compound & symmetry & case & theory & remark & result & measured \\
\hline
tetragonal AuCdSb & P4/nmm & external pressure of 3 GPa & DFT (LDA) & - & lattice parameter a 4.985 Å; lattice parameter c 5.536 Å; theoretical density 10.40 g/cm³; avg. NN distance r$_{NN}$ 2.769 Å; d$_{min}$(Sb–first shell) 2.770 Å; distance from antimony to the furthest atom in its first coordination sphere 2.941 Å & - \\
hexagonal Ni$_{2}$ZrSb & P6$_{3}$/mmc & - & SevenNet-0 (machine-learned potential) & - & ΔH$_{f}$ -0.57 eV per atom & - \\
tetragonal GaZn$_{4}$Ni$_{5}$ & P4/m & - & PET-OMat-S (machine-learned potential) & without LO-TO splitting & highest-frequency Γ mode without LO–TO splitting 245 cm^-1 & - \\
rhombohedral Sn$_{2}$InAgLi$_{4}$ & R$\bar{3}$m & uniaxial [11$\bar{2}$0] strain of +1.5%, laterally clamped & DFT-PBE & - & avg. NN distance r$_{NN}$ 2.832 Å; d$_{min}$(Ag–first shell) 2.834 Å; distance from silver to the furthest atom in its first coordination sphere 2.910 Å & - \\
tetragonal Bi$_{2}$LaLiO$_{7}$ & I$\bar{4}$m2 & - & DFT (LDA) & - & theoretical density 7.041 g/cm³; avg. NN distance r$_{NN}$ 2.117 Å; lattice parameter a 4.029 Å; lattice parameter c 19.63 Å; mean Bi-site bond distance (CN = 5) 2.085 Å & - \\
antifluorite Li$_{2}$O & - & +1.2% equibiaxial strain in (110) & PBE+D3 & - & ΔE vs. the undeformed cell 1.567 meV atom⁻¹; mean in-plane stress (negative in compression) 2.146 GPa & - \\
rock-salt ScS & Fm$\bar{3}$m & - & CHGNet 0.3.0 (machine-learned potential) & - & atomic volume 17.8 Å3/atom & volume = 17.23 Å³/atom (diffraction) \\
In6PNAs4 & Pmm2 & - & DFT-PBEsol & - & distance from arsenic to the furthest atom in its first coordination sphere 2.664 Å & - \\
rhombohedral CuAgCl$_{2}$ & R3m & external pressure of 1.5 GPa & PBEsol+D3(BJ) & - & computed lowest direct bandgap 0.251 eV & - \\
monoclinic AlIn$_{3}$Sb$_{4}$ & Cm & - & PBE0 & doubtful: the k-mesh, or the interpolation on it, may be too coarse & computed energy gap 1.19 eV & - \\
cubic Co$_{3}$Fe$_{5}$ & Im$\bar{3}$m & - & AM05 & - & computed energy gap 0.00 eV & - \\
ordered In0.5Ga0.25Al0.25O & P-3m1 & - & MACE-MPA-0 (machine-learned potential) & - & Hill-averaged shear modulus G$_{H}$ 64.68 GPa; isotropic Young's modulus in the Voigt–Reuss–Hill (VRH) scheme 166.7 GPa; elastic stiffness c11 243.3 GPa; elastic stiffness c12 98.86 GPa; elastic stiffness c13 35.38 GPa; elastic stiffness c33 360.0 GPa & - \\
monoclinic MoWTe$_{4}$ & Cm & uniaxial strain ∥ [010]: +1.6% & rev-vdW-DF2 & - & lattice parameter a 14.20 Å; unit-cell edge length b 3.598 Å; lattice parameter c 6.114 Å; theoretical density 8.484 g/cm³; avg. NN distance r$_{NN}$ 2.730 Å; d$_{min}$(W–first shell) 2.728 Å & - \\
hexagonal SnAlMg$_{6}$ & P$\bar{6}$m2 & +0.75% equibiaxial strain in (11$\bar{2}$0) & SevenNet-l3i5 (machine-learned potential) & - & atomic volume 22.0 Å3/atom & - \\
monoclinic W$_{3}$V$_{2}$C$_{2}$N$_{3}$ & Pm & biaxially strained by +3% in the (001) plane, cell otherwise fixed & DFT (LDA) & - & computed energy gap 0.00 eV & - \\
monoclinic Sn$_{4}$S$_{7}$Se & Pm & uniaxial strain ∥ [100]: +1.5% & PBE+D3(BJ) & - & atomic volume 23.1 Å3/atom & - \\
cubic AlCuRhNi & F$\bar{4}$3m & - & DFT-PBE & - & ΔH$_{f}$ -0.35 eV per atom & - \\
orthorhombic AuLa$_{4}$LiO$_{8}$ & Cmmm & - & DFT (LDA) & - & atomic volume 13.2 Å3/atom & volume = 14.80 Å³/atom (diffraction) \\
tetragonal PtS & P4$_{2}$/mmc & +0.75% equibiaxial strain in (001) & DFT-PBEsol & - & lowest optical phonon frequency at Γ (imaginary shown as negative) 107.4 cm^-1 & - \\
monoclinic GeSiN$_{2}$O & P2$_{1}$ & +1.2% equibiaxial strain in (001) & PET-OMat-S (machine-learned potential) & - & atomic volume 13.4 Å3/atom & - \\
tetragonal MoWO$_{6}$ & P4/mmm & - & DFT-PBEsol & doubtful & near-Fermi-level density of states (DOS, window half-width ≈ 0.2 eV) 0.099 states/eV per atom & - \\
gamma-Si$_{3}$N$_{4}$ & Fd$\bar{3}$m & - & PW91 & - & computed lowest direct bandgap 3.447 eV & band gap = 4.85 eV (powder, soft X-ray emission and absorption) \\
monoclinic Al$_{5}$CuPt$_{2}$ & Pm & - & DFT-PBEsol & - & ΔH$_{f}$ -0.52 eV per atom & - \\
orthorhombic GaInAsSb & Pmm2 & -2.4% equibiaxial strain in (001) & PET-MAD-S 1.6 (machine-learned potential) & without LO-TO splitting & highest-frequency Γ mode without LO–TO splitting 233 cm^-1 & - \\
rhombohedral BiAlO3 & R3c & +2.4% uniaxial strain along [0001] & DFT-PBEsol & doubtful & harmonic mean of the directional hole effective masses 2.039 m_0 & - \\
rock-salt ZnO & Fm$\bar{3}$m & -2% equibiaxial strain in (110) & GW (G0W0@PBE) & - & computed lowest direct bandgap 2.965 eV & unstrained ZnO (P63mc): band gap = 3.37 eV (powder, 10 K, photoluminescence) \\
orthorhombic CuMg$_{2}$ & Fddd & uniaxial strain ∥ [010]: -1% & PET-OMat-S (machine-learned potential) & - & atomic volume 17.9 Å3/atom & unstrained CuMg2 (Fddd): volume = 18.22 Å³/atom (diffraction) \\
ScIn3N4 & Pm-3m & - & HSE03 & doubtful: the step to a band edge, which was taken from another method's bands, may not hold here & computed lowest direct bandgap 1.349 eV & - \\
orthorhombic Pt$_{2}$Fe$_{5}$Ni & Cmmm & - & DFT-PBE & - & near-Fermi-level density of states (DOS, window half-width ≈ 0.2 eV) 0.881 states/eV per atom; spin polarisation in the vicinity of the Fermi level -53.46 %; largest local magnetic moment (spin contribution) 2.761 μ_B & - \\
orthorhombic TiFeBiPbO$_{6}$ & Imm2 & -0.5% equibiaxial strain in (100) & DFT (r2SCAN) & - & lattice parameter a 5.400 Å; unit-cell edge length b 5.368 Å; lattice parameter c 9.126 Å; theoretical density 7.732 g/cm³; avg. NN distance r$_{NN}$ 1.980 Å; d$_{min}$(Pb–first shell) 2.516 Å & - \\
vacancy-ordered double perovskite ZrRb$_{2}$Cl$_{6}$ & Fm$\bar{3}$m & - & PET-OMAD-S+D3(BJ) (machine-learned potential) & - & atomic volume 26.5 Å3/atom & volume = 29.29 Å³/atom (diffraction) \\
monoclinic GeSn$_{2}$N$_{4}$ & Pm & - & optB88-vdW & - & ΔH$_{f}$ 0.11 eV per atom & - \\